Simulation summary

We ran DFT-r2SCAN on Ta4Nb7 (P-1) and found that its average volume per atom is 18.0 Å³/atom.
When Ti4AuC2As (P-6m2, no. 187) is calculated with DFT-r2SCAN, the unit-cell edge length a is 3.137 Å, the cell length c is 12.78 Å, the crystallographic density D_x is 7.435 g/cm³, the mean nearest-neighbor separation is 2.291 Å, the smallest first-neighbour distance of carbon is 2.140 Å and the largest C–ligand distance in the first coordination shell is 2.151 Å.
We ran SevenNet-0 (machine-learned potential) on Mo10CuAgAl4 (I-42m, no. 121) (remark: without LO-TO splitting) and found that its top zone-centre optical mode is 309 cm^-1.
When Na2CuAsO4 (P1) is calculated with MACE-MPA-0 (machine-learned potential) (remark: doubtful), the ΔH_f is -1.48 eV per atom.
When MnSe (P63/mmc, no. 194) is calculated with CHGNet 0.3.0 (machine-learned potential) (remark: not the ground state; doubtful: it relaxed to a cell whose proportions differ from the given one's by over 8%), the modulus of rigidity (Hill average) is 14.45 GPa, the Young's modulus (Voigt–Reuss–Hill average) is 39.85 GPa, the elastic modulus C11 is 75.86 GPa, the elastic modulus C12 is 46.81 GPa, the elastic modulus C13 is 41.96 GPa and the elastic modulus C33 is 80.12 GPa.
We ran DFT-PBEsol on TaRh2Al5 (I4/mmm, no. 139) and found that its density of states N(E) averaged over approximately E_F ± 0.2 eV is 0.172 states/eV per atom, its modulus of rigidity (Hill average) is 97.16 GPa, its Young's modulus (Voigt–Reuss–Hill average) is 242.4 GPa, its elastic modulus C11 is 277.4 GPa, its elastic modulus C12 is 97.78 GPa and its elastic modulus C13 is 110.5 GPa.
When Ni3Cu2Zn3 (Immm, no. 71) is calculated with PBEsol+DMFT, the maximum dynamically screened moment of a d shell in the paramagnetic state is 0.056 μB, the largest instantaneous d-shell magnetic moment is 0.914 μB and the quasiparticle mass enhancement factor m*/m_b is 1.254.
When MnFe2Si (P42/mmc, no. 131) is calculated with optPBE-vdW (remark: doubtful: it includes the strain energy of another functional's geometry), the ΔH_f is -0.20 eV per atom.
We ran DFT (LDA) on MgZn3O4 (Pm, no. 6) (+1.5% uniaxial deformation along [001]) and found that its computed minimum vertical band gap is 1.242 eV. Experimentally, Mg0.25Zn0.75O (alloy, wurtzite, P63mc) has a band gap of 3.8 eV (film, 300 K, optical absorption).
We ran MEAM (force field) on MnFe6 (C2/m) (+3% uniaxial strain along [010], other dimensions held) (remark: not the ground state) and found that its total energy per atom referenced to zero strain is 7.651 meV atom⁻¹ and its uniaxial stress σ (positive in tension) is 6.545 GPa.
We ran DFT-PBEsol on Ba2ZnAl (Imm2, no. 44) (-0.75% biaxial strain parallel to (100)) and found that its mean in-plane normal stress in the tension-positive convention is -0.506 GPa.
We ran DFT-PBEsol on Mg4GaSn5 (P4/mmm) and found that its minimum optical phonon frequency ω_min at the Γ point (imaginary modes negative) is 21.04 cm^-1, its reflectivity R(λ = 589 nm) is 77.07 %, its refractive index n (λ = 589 nm) is 2.490, its 589 nm extinction coefficient is 5.591, its refractive index n (λ = 193 nm) is 0.221 and its 193 nm extinction coefficient is 1.974.
When KPb2F5 (I4/mmm, no. 139) is calculated with r²SCAN+rVV10 (remark: without LO-TO splitting), the top zone-centre optical mode is 391 cm^-1.
When CuC2N3 (Cmcm) is calculated with DFT (LDA) (remark: doubtful), the hole effective mass (harmonic mean over directions) is 0.919 m0.
When Sr2ZrIrO6 (C2/m, no. 12) is calculated with DFT-PBEsol, the average volume per atom is 12.9 Å³/atom.
We ran SCAN on AlSiO3 (P-31m) (-2% uniaxial strain along [1-100]) and found that its hole effective mass (harmonic mean over directions) is 0.849 m0.
When BaSb3 (P21/c, no. 14) is calculated with DFT (LDA), the ΔH_f is -0.48 eV per atom.
We ran rVV10 on C10H6Se2 (P-1, no. 2) and found that its hole effective mass (harmonic mean over directions) is 1.882 m0.
We ran DFT-PBEsol on BaPb3 (R-3m, no. 166) (+0.8% biaxial strain parallel to (0001)) and found that its average volume per atom is 32.8 Å³/atom.
We ran DFT-PBEsol on CuInF4 (P-43m, no. 215) (pressure: 4 GPa) and found that its average volume per atom is 15.5 Å³/atom.
We ran DFT-HSE06 on chalcopyrite ZnGeAs2 (I-42d, no. 122) (+1% biaxial strain parallel to (100)) and found that its computed band gap is 0.95 eV. As measured, unstrained ZnGeAs2 (chalcopyrite, I-42d) has a band gap of 1.15 eV (at Γ).
When brannerite-type ZnV2O6 (C2/m, no. 12) (-2% uniaxial deformation along [001]) is calculated with DFT-HSE06, the computed band gap is 3.53 eV. In experiments on unstrained ZnV2O6 (C2/m), the band gap is 2.09 eV (powder, diffuse reflectance).
We ran DFT-PBEsol on WFe6Ir (P4/mmm, no. 123) and found that its crystallographic density D_x is 12.29 g/cm³, its mean nearest-neighbor separation is 2.496 Å, its unit-cell edge length a is 4.051 Å, its cell length c is 5.857 Å and its ⟨d_NN⟩ (W site, 8-fold coordination) is 2.492 Å.
We ran DFT-PBEsol on Zr3AlC (Pm-3m, no. 221) (-0.5% biaxial strain parallel to (001)) and found that its density of states N(E) averaged over approximately E_F ± 0.2 eV is 0.436 states/eV per atom, its total energy per atom referenced to zero strain is 1.142 meV atom⁻¹ and its mean in-plane normal stress in the tension-positive convention is -1.715 GPa.